PBE+D3(BJ) gives Mo2S3Se (P3m1) an elastic tensor component C$_{33}$ of 66.18 GPa, an elastic tensor component C$_{44}$ of 21.54 GPa and a ν (Hill average) of 0.205. SCAN gives Co5Pd (R32) (-3% uniaxial strain along [1-100], other dimensions held) a density of states within about 0.2 eV of the Fermi energy of 0.711 states/eV per atom, a spin polarization P close to the Fermi level of -66.44 % and a largest on-site spin moment of 1.875 μ_B. HSE06@PBE gives In$_{4}$Al$_{2}$P$_{5}$Sb (Pm, No. 6) (-3% uniaxial deformation along [001]) a computed lowest direct bandgap of 1.117 eV. MACE-MPA-0 (machine-learned potential) predicts that ordered Ga$_{0.75}$Al$_{0.25}$As (Cm, No. 8) ((010) plane strained biaxially by -4.5%) has a strain energy of 40.68 meV/atom and an average in-plane stress (σ$_{xx}$ + σ$_{yy}$)/2 (tensile > 0) of -5.969 GPa. PBE predicts that CuPdOSe (Cm, No. 8) (remark: doubtful: it includes the strain energy of another functional's geometry) has a formation energy per atom of -0.1 eV per atom. PBEsol gives NiTeSe (P3m1, No. 156) (+1% uniaxial deformation along [0001]) an a-axis lattice constant of 3.688 Å, a unit-cell parameter c of 4.954 Å, a theoretical density of 7.547 g/cm³, a mean NN distance of 2.456 Å, a smallest first-neighbour distance of selenium of 2.420 Å and a longest Se–neighbour distance in the first coordination sphere of 2.420 Å. In the lab, unstrained NiTeSe (kitkaite, P-3m1) shows a density of 7.19 g/cm³ (calculated from cell). LDA gives BaSrTiSnO$_{6}$ (Pmmm, No. 47) ((100) plane strained biaxially by +2.4%) a CBM effective mass of 0.40 mₑ. PBEsol gives TaCoAl10 (R-3) (-0.8% biaxial strain in the (0001) plane) a cell volume per atom of 15 A^3/atom. LDA predicts that ordered Sb$_{0.5}$As$_{1.5}$In (P-6m2, No. 187) (remark: doubtful: it includes the strain energy of another functional's geometry) has a formation energy per atom of 0.1 eV per atom. PBE gives Pb$_{3}$Ge$_{3}$WO$_{12}$ (R3, No. 146) ((0001) plane strained biaxially by +2%) (remark: doubtful) a directionally averaged hole effective mass (harmonic mean) of 3.663 mₑ. SevenNet-0+D3(BJ) (machine-learned potential) gives In$_{8}$TeS$_{3}$Se$_{4}$ (P3m1, No. 156) (-2% uniaxial deformation along [1-100]) a strain energy of 1.650 meV/atom and a uniaxial normal stress (compression negative) of -0.930 GPa. MACE-MPA-0 (machine-learned potential) predicts that H2HgSiO4 (Pm) has a formation energy per atom of -1.4 eV per atom. revPBE predicts that Ba2InNbO6 (P4/mmm) (+1% biaxial strain in the (001) plane) has a cell volume per atom of 16 A^3/atom. r2SCAN predicts that HfN (hafnium nitride) (P6$_{3}$/mmc, No. 194) (+3.6% uniaxial deformation along [0001]) has a lowest Γ-point phonon frequency excluding acoustic modes (imaginary reported as negative) of 117.0 1/cm. PBEsol predicts that MgCoGeO4 (Imma) (+1% biaxial strain in the (010) plane) has a largest on-site spin moment of 2.317 μ_B, a strain energy of 1.844 meV/atom and an average in-plane stress (σ$_{xx}$ + σ$_{yy}$)/2 (tensile > 0) of 2.904 GPa. PBE predicts that VO$_{2}$(R) (remark: without LO-TO splitting) has a highest phonon wavenumber at q = 0 (without LO–TO splitting) of 662 1/cm. As measured, VO2 (low-temperature phase, P21/c) has a highest zone-centre phonon of 710 cm⁻¹ (infrared-active, E perpendicular to a_m, infrared spectroscopy). LAK gives VMoO$_{5}$ (vanadium molybdenum oxide) (Amm2, No. 38) (remark: doubtful: it includes the strain energy of another functional's geometry) a formation energy per atom of -2.3 eV per atom. PW91 predicts that TiWO$_{5}$ (titanium tungsten oxide) (I4mm, No. 107) (remark: doubtful: it includes the strain energy of another functional's geometry) has a formation energy per atom of -2.4 eV per atom. r²SCAN+SOC gives a sheet of IrO2 (+2% biaxial strain in its plane) an E$_{vac}$ − E$_{F}$ of 6.6 eV. HSE06@PBE gives cristobalite-type BAsO$_{4}$ ((110) plane strained biaxially by +0.75%) a computed lowest direct bandgap of 6.888 eV. r2SCAN gives GaAlO$_{3}$ (gallium aluminum oxide) (R3c, No. 161) a computed energy gap of 4.7 eV. Measurements on GaAlO3 (alloy, R-3c) find a band gap of 6.45 eV (film, XPS energy-loss onset). r2SCAN predicts that Co$_{3}$In$_{2}$Te$_{2}$ (cobalt indium telluride) (R-3m, No. 166) (ferromagnetic) has a net magnetic moment μ of 0.6 μB/atom. PBEsol gives Cs$_{2}$YAsSe (P-6m2, No. 187) (uniaxial [11-20] strain of +2.4%, laterally clamped) a lowest Γ-point phonon frequency excluding acoustic modes (imaginary reported as negative) of -30.44 1/cm. MEAM (force field) predicts that MnFe (P4/nmm) (+0.75% biaxial strain in the (001) plane) has a cell volume per atom of 12 A^3/atom. PBE gives ZrTiGe$_{2}$O$_{8}$ (Immm, No. 71) a formation energy per atom of -2.3 eV per atom. PBEsol predicts that Ge6SiO8 (P63mc) has a cell volume per atom of 16 A^3/atom. SevenNet-l3i5 (machine-learned potential) gives Mg$_{3}$Zn$_{4}$O$_{7}$ (magnesium zinc oxide) (R3m, No. 160) (remark: without LO-TO splitting) a highest phonon wavenumber at q = 0 (without LO–TO splitting) of 597 1/cm. LDA+U predicts that NiCO3 (R-3c) has a computed energy gap of 3.6 eV. PBE+U gives Na2NiGeO4 (Pc) a cell volume per atom of 14 A^3/atom. WC predicts that In$_{2}$Ga$_{5}$As$_{7}$ (indium gallium arsenide) (P1, No. 1) (remark: doubtful: it includes the strain energy of another functional's geometry) has a formation energy per atom of -0.3 eV per atom. PBEsol predicts that wüstite (FeO) ((111) plane strained biaxially by +0.8%) has a cell volume per atom of 10 A^3/atom. Experiment gives unstrained FeO (Fm-3m) a volume of 10.12 Å³/atom (298 K, diffraction). LDA gives SrAu5 (P6/mmm) (-1.5% uniaxial strain along [0001]) a cell volume per atom of 20 A^3/atom. Experimentally, unstrained SrAu5 (P6/mmm) has a volume of 21.10 Å³/atom (diffraction).